{"formula": "rhombohedral RbZn4P3", "sg": "R-3m, rhombohedral", "case": "using the KZn4P3 cell parameters", "xc": "M06", "theoretical direct band gap [eV]": 1.867}
{"formula": "tetragonal CsRb4AgO2Te", "sg": "P4/mmm, tetragonal", "xc": "r2SCAN+D4", "Γ-point frequency of the computational cell's topmost phonon branch [cm-1]": 526.9, "formation energy referenced to the P4/mmm phases of Cs5AgO2Te and Rb5AgO2Te [meV/atom]": 2.378}
{"formula": "Y2SSeH2", "sg": "P-3m1", "xc": "r²SCAN", "mean atomic volume [Å³/atom]": 16}
{"formula": "tetragonal LaNaOTe", "sg": "P4/nmm, tetragonal", "xc": "BLYP", "remark": "doubtful: it includes the strain energy of another functional's geometry", "formation enthalpy [eV per atom]": -2.3}
{"formula": "AlB3N4", "sg": "P-4m2", "xc": "evGW0@r2SCAN", "theoretical direct band gap [eV]": 5.229}
{"formula": "RbNaMgZnAs2", "sg": "Pmm2", "xc": "HSE", "formation energy referenced to the P4mm phases of RbNaMg2As2 and RbNaZn2As2 [meV/atom]": -6.987}
{"formula": "orthorhombic ordered Hg0.6Zn0.4Se", "sg": "Imm2, orthorhombic", "xc": "PET-MAD-S 1.6 (machine-learned potential)", "formation enthalpy [eV per atom]": -0.5}
{"formula": "cubic NaLaAuP", "sg": "F-43m, cubic", "xc": "MGGAC", "electron effective mass m* [mₑ]": 0.20}
{"formula": "trigonal TaTi2C2N", "sg": "P3m1, trigonal", "xc": "vdW-DF3-opt2", "D(E) averaged from about 0.2 eV below to about 0.2 eV above EF [states/eV per atom]": 0.348}
{"formula": "rhombohedral BaMgC2O6", "sg": "R-3, rhombohedral", "xc": "LDA+U", "mean atomic volume [Å³/atom]": 12, "experiment": "BaMgC2O6 (R32): volume = 12.21 Å³/atom (diffraction)"}
{"formula": "RbKGaF5", "sg": "Pmmm", "xc": "r2SCAN+D4", "mean atomic volume [Å³/atom]": 18}
{"formula": "monoclinic Mg2PbSnSe4", "sg": "P2/m, monoclinic", "xc": "r²SCAN", "remark": "doubtful", "electron effective mass m* [mₑ]": 0.36}